compound	symmetry	case	theory	remark	result	expt.
NiAs-type AuSn	-	-	PBE+D3(BJ)	-	electronic density of states near the Fermi level (within about 0.2 eV) 0.331 states/eV per atom; mean carrier speed at the Fermi energy 11.44 10⁵ m/s	-
α-molybdenum diboride	-	-	r2SCAN	-	cell volume per atom 8.7 Å3/atom	volume 8.27 Å³/atom (diffraction)
Mo	Im-3m	-	PW91	-	electronic density of states near the Fermi level (within about 0.2 eV) 0.622 states/eV per atom; mean carrier speed at the Fermi energy 8.071 10⁵ m/s; direction-averaged Drude plasma frequency 8.908 eV; directionally averaged resistivity–mean free path product 5.771 10⁻¹⁶ Ω m²	plasma energy 5.78 eV (from infrared Drude fit, optical); Mo (Im-3m): product of resistivity and mean free path 7.7 10⁻¹⁶ Ω m² (film, 295 K, by Fuchs' model, Fuchs-Sondheimer fit of resistivity against thickness)
zinc-blende aluminium phosphide	-	biaxially strained by +3% in the (001) plane	PBEsol	without LO-TO splitting	top zone-centre optical mode 423 1/cm	unstrained AlP (sphalerite, F-43m): zone-centre TO phonon 439 cm⁻¹ (298 K)
KNa2CuO2	I4mm	at 12 GPa	LDA	-	cell volume per atom 13.0 Å3/atom	-
ordered Si₀.₅Ge₀.₅	P-3m1	-	MACE-MPA-0 (machine-learned potential)	-	cell volume per atom 21.9 Å3/atom	-
H₂CdO₂	P-3m1	biaxially strained by -1% in the (0001) plane	PBEsol+D3	-	cell volume per atom 9.1 Å3/atom	unstrained H2CdO2 (Cm): volume 9.85 Å³/atom (diffraction)
Hf₂ZrCN₂	P-3m1	-	PBEsol	-	E_form -1.64 eV atom⁻¹	-